Computed values

Task: estimate the r²SCAN result for dolomite CaMg(CO3)2 [R-3].
Answer: crystallographic density D_x 2.89 g cm⁻³, formation energy with respect to competing phases -6 meV per atom and atomisation energy per atom 5.92 eV per atom
When it is measured, the density is 2860 kg/m³, or 2.86 g/cm³ (dolomite, 300 K).

Task: estimate the a fit to the RPA's screening (on r²SCAN's bands) result for trigonal MgCa2BaSi2O8 [P-3, #147].
Answer: screening wave vector 1.44 Å⁻¹

Q: What does r²SCAN+rVV10 give for the (111) surface plane of monoclinic Nb2ZrZnO8 [P2, #3]?
A: The specific surface energy is 1.44 J m⁻².

Q: What does r²SCAN, at 300 K with vibrations give for orthorhombic Co5Mg2B4 [Pbam, #55]?
A: The phonon-corrected volume V at 300 K from the r2SCAN meta-GGA is 9.51 Å³/atom.

Q: What does HSE give for monoclinic ZnCd2Te2Se [Cm, #8] (temperature: 300)?
A: The lattice thermal conductivity (LTC) along the highest-LTC direction, HSE06-BTE, 300 K is 5.82 W/mK, the average isotopically pure lattice thermal conductivity at 300 K (BTE, HSE06) is 5.61 W/mK, the four-phonon scattering rate normalized to the total rate for heat-carrying phonons at 300 K (BTE at the HSE06 level) is 16.3 %, the HSE06 BTE mean free path Λ_50 at 50% thermal conductivity accumulation at 300 K is 146.2 nm, the κ_lat (a axis, 300 K, HSE06 BTE) is 5.81 W/mK and the κ_L along b at 300 K (BTE, HSE06) is 5.66 W/mK.

Q: What does r²SCAN+rVV10 give for the (110) surface of LiCa3Te4 [Pm-3m]?
A: The specific surface energy is 0.45 J m⁻².

Q: What does G0W0 from r²SCAN give for tetragonal Cd2TeS [P-4m2, #115]?
A: The fast impact-ionisation onset E_onset (electrons, G0W0) is 7.24 eV, the calculated E_g (G0W0, as used in the ionization rates) is 1.64 eV, the fast impact ionisation onset E_onset for holes (G₀W₀) is 7.5 eV and the G0W0 electron lifetime at 15 eV above the CBM is 0.63 fs.

Q: What does r²SCAN give for monoclinic Cu2Pd5La4 [P2/m, #10]?
A: The bulk elastic modulus is 83 GPa.

Task: estimate the r²SCAN result for the (10-11) surface plane of quartz-type GaAsO4.
Answer: specific surface energy 0.94 J m⁻²

Q: What does r²SCAN+rVV10 give for rhombohedral BiYO3 [R3c, #161]?
A: The V/N is 15.5 Å³/atom.

Task: estimate the r²SCAN+rVV10 result for monoclinic Ta3NdO9 [P21/m, #11].
Answer: ΔE_f -3.35 eV per atom

Task: estimate the r²SCAN result for orthorhombic Fe10V2Tb [Immm, #71].
Answer: crystallographic density D_x 7.79 g cm⁻³, formation energy with respect to competing phases 61 meV per atom and total DOS at the Fermi energy 0.53 per eV per atom

Task: estimate the r²SCAN result for rhombohedral RuNiF6 [R-3, #148].
Answer: V/N 12.0 Å³/atom

Q: What does r²SCAN give for tetragonal ReTa2 [I4/mmm, #139]?
A: The shear modulus G is 135 GPa and the Young's modulus is 345 GPa.

Q: What does r²SCAN with independent particles and HSE06's gap, at long wavelengths give for Lu2TeO6 [P42/mnm]?
A: The IPA birefringence Δn(0) in the static limit is 0.080 and the static refractive index in the independent-particle approximation is 1.92.

Q: What does r²SCAN give for Ba2Zn3Si [Fmmm]?
A: The crystallographic density D_x is 4.99 g cm⁻³, the formation energy with respect to competing phases is 43 meV per atom, the atomisation energy per atom is 2.51 eV per atom and the total DOS at the Fermi energy is 0.40 per eV per atom.

Q: What does an independent-particle absorption spectrum (r²SCAN, shifted to HSE06's gap) give for orthorhombic SnCdAsP [I212121, #24]?
A: The calculated absorption onset offset E_onset − E_g is 0.11 eV, the 589 nm birefringence is 0.104 and the refractive index n (λ = 589 nm) is 4.09.

Q: What does GGA-PBEsol give for the (102) surface plane of tetragonal CuYSb2 [P4/nmm, #129]?
A: The specific surface energy is 0.85 J m⁻².

Q: What does HSE06+D3 give for Al2HfF6 [P-3m1]?
A: The crystallographic density D_x is 3.74 g cm⁻³ and the formation energy with respect to competing phases is 497 meV per atom.

Q: What does r²SCAN give for the (10-13) surface plane of trigonal Co5Fe [P-3m1, #164]?
A: The work function is 4.65 eV.

Task: estimate the r²SCAN+rVV10 result for orthorhombic Ga4Ca3O9 [Cmm2, #35].
Answer: highest piezoelectric coupling k² for thickness-longitudinal vibration 0.6 %, d_33,max 2.89 pC/N, e_33,max 0.28 C m⁻², maximum e31,f 0.36 C m⁻², piezoelectric voltage coefficient g_33 along the direction of its maximum 32.9 mV m/N and highest thin-film figure of merit for energy harvesting (e31,f²/ε) 1.5 GPa

Q: What does Boltzmann equation in the hybrid HSE06 give for orthorhombic ScGdO3?
A: The κ_C/(κ_P + κ_C) at 300 K (phonon BTE, HSE06) is 11.74 % and the average phonon linewidth-to-frequency ratio at 300 K from the Boltzmann transport equation with HSE06 is 3.10 %.

Q: What does Boltzmann equation in the hybrid HSE06 give for stishovite (SiO2) [P42/mnm]?
A: The κ_C/(κ_P + κ_C) at 300 K (phonon BTE, HSE06) is 0.46 %, the HSE06 Boltzmann-transport lattice thermal conductivity anisotropy (highest/lowest direction) at 300 K is 1.85, the smallest principal value of the HSE06 BTE lattice thermal conductivity tensor at 300 K is 67.80 W/mK, the mean relative phonon linewidth at 300 K (HSE06) is 0.5 % and the directionally averaged HSE06 κ_L at 300 K is 87.1 W/mK.
Measurements on SiO2 (P42/mnm) find a thermal conductivity of 80 W/(m K) (single crystal, 295 K, time-domain thermoreflectance).

Q: What does r²SCAN+rVV10 give for triclinic SmB7O16H8 [P-1, #2] (remark: 4f moments left out)?
A: The total magnetic moment per atom is 0.00 μB/atom.

Task: estimate the r²SCAN+rVV10 result for NdPdBi2 [P4/nmm].
Answer: ΔE_f -0.77 eV per atom

Task: estimate the PBEsol, with the gap widened to HSE06's result for tungstenite (WS2) [P63/mmc, #194].
Answer: high-frequency dielectric constant with the band gap corrected to the HSE06 value 10.1 and static dielectric constant ε_0 with a scissor correction to the HSE06 gap 10.2

Task: estimate the r²SCAN, with independent particles result for tetragonal Pd12Zr3Mg [P4/mmm, #123].
Answer: optical constant k of the film at 248 nm 2.66 and n (film, λ = 248 nm) 1.52

Task: estimate the r²SCAN+rVV10 result for monoclinic Ga3LaCaOS6 [P21, #4].
Answer: total magnetic moment per atom 0.00 μB/atom

Q: What does Meep, on r²SCAN give for La3ZnO [Cmcm]?
A: The polarization extinction ratio (PER) of the wire grid at 365 nm is 12.7 dB and the pass-axis transmittance of the wire grid at 365 nm is 57 %.

Task: estimate the perturbation theory (r²SCAN+U) result for orthorhombic CuCsO2 [Cmcm, #63].
Answer: high-frequency dielectric constant ε_∞ used in the AMSET calculation 3.7

Q: What does Boltzmann equation in r²SCAN+U give for alpha-Ti3Na2Cl8?
A: The relative contribution of phonon coherences to the lattice thermal conductivity at 300 K (BTE, r2SCAN+U) is 13.52 % and the mode-averaged phonon linewidth normalized by frequency at 300 K in r2SCAN with a Hubbard U correction is 3.2 %.

Task: estimate the r²SCAN result for pseudocubic Si3P4 [P-43m].
Answer: crystallographic density D_x 2.63 g cm⁻³, formation energy with respect to competing phases 31 meV per atom and atomisation energy per atom 4.08 eV per atom